formula  space group  theory  remark  result  experiment
orthorhombic (H₃O)Br·H₂O  Pmc2₁  r²SCAN+rVV10  -  heat of formation -0.9 eV/atom  -
tetragonal Na₂MgI₄  I4̄  the RPA on formation and cohesion (on PBEsol's orbitals)  -  ACFDT-RPA formation energy -1.33 eV/atom; E_coh (RPA) 2.41 eV/atom  -
cubic SnS  P2₁3  r2SCAN  -  volume per atom 28 Å³ per atom  SnS (Pnma): volume 24.31 Å³/atom (diffraction)
orthorhombic Mn₂Fe₃NiAs₂  Amm2  r2SCAN  the magnetic order is undecided  net spin moment 1.1 Bohr magnetons per atom  -
tetragonal VReTcP  I4̄  PBEsol, quasi-harmonic to first order  -  mean linear thermal expansivity at 300 K calculated with the PBEsol functional 6.4 ppm/°C; DFT-PBEsol average linear TEC in the range 300–1000 K 7.1 ppm/°C; Grüneisen γ (PBEsol, 300 K) 1.95; PBEsol temperature derivative of pressure at constant volume at 300 K 5.60 MPa/K  -
La2I3  C2/m  r²SCAN+rVV10  -  heat of formation -1.4 eV/atom  -
orthorhombic Na₅InO₄  Pmmn  r2SCAN  -  theoretical Eg (direct) 2.35 eV  -
cubic MnFe₄Se₄  P4̄3m  r2SCAN  -  maximum magnetic moment on an individual atom 4.05 Bohr magnetons; volume magnetization μ0M 0.56 T; energy by which FM order is favored over the best competing order -81 meV per magnetic atom  -
tetragonal NaRu₂P₂  I4/mmm  r2SCAN  -  bulk modulus B 102 GPa  -
AcNiO3  Pm-3m  r2SCAN  -  maximum magnetic moment on an individual atom 1.04 Bohr magnetons; volume magnetization μ0M 0.20 T; absolute spin polarisation at the Fermi level 100 %  -
orthorhombic CoGeO₃  Cmmm  r²SCAN+U  -  maximum magnetic moment on an individual atom 2.65 Bohr magnetons; volume magnetization μ0M 0.48 T; energy by which FM order is favored over the best competing order 0.4 meV per magnetic atom  CoGeO3 (C2/c): ordered moment 4.39 μB (single crystal, for Co, 3 K, single-crystal neutron diffraction)
cubic LuScPt₂  Fm3̄m  PBE  -  net spin moment 0.0 Bohr magnetons per atom  -
ReNi  Pmma  PBE  -  volume per atom 13 Å³ per atom  -
D019 MoIr₃  -  PBE  -  net spin moment 0.0 Bohr magnetons per atom  -
trigonal KLiCu₂Te₂  P3̄m1  HSE06  -  theoretical Eg (direct) 1.90 eV  -
orthorhombic EuRh₃B₂H₂  Cmmm  r2SCAN  -  bulk modulus B 182 GPa  -
RbTa(BO3)2  R-3  r2SCAN  -  shear modulus 39 GPa; E-modulus 96 GPa  -
CrCoSb2  P-3m1  r2SCAN  -  theoretical bandgap energy 0.0 eV  -
trigonal K₃AuSn₂O₃  P3̄m1  vdW-DF3-opt2  -  heat of formation -1.3 eV/atom  -
trigonal BaZn₂P₂  P3̄m1  PBE  -  ρ 4.89 g/cc; cohesive energy of the solid 2.89 eV/atom  -
orthorhombic C₄N₆  Cmce  r²SCAN+rVV10  -  heat of formation 0.7 eV/atom  -
orthorhombic CoSiP  Pmn2₁  r2SCAN  -  maximum magnetic moment on an individual atom 0.21 Bohr magnetons; volume magnetization μ0M 0.05 T; absolute spin polarisation at the Fermi level 20 %; energy by which FM order is favored over the best competing order 1 meV per magnetic atom  -
monoclinic Ba₂SiSe₄  P2₁/m  PBE  -  theoretical bandgap energy 2.3 eV  -
tetragonal Cu₂GaAlSe₄  P4̄2c  r2SCAN  -  volume per atom 22 Å³ per atom  -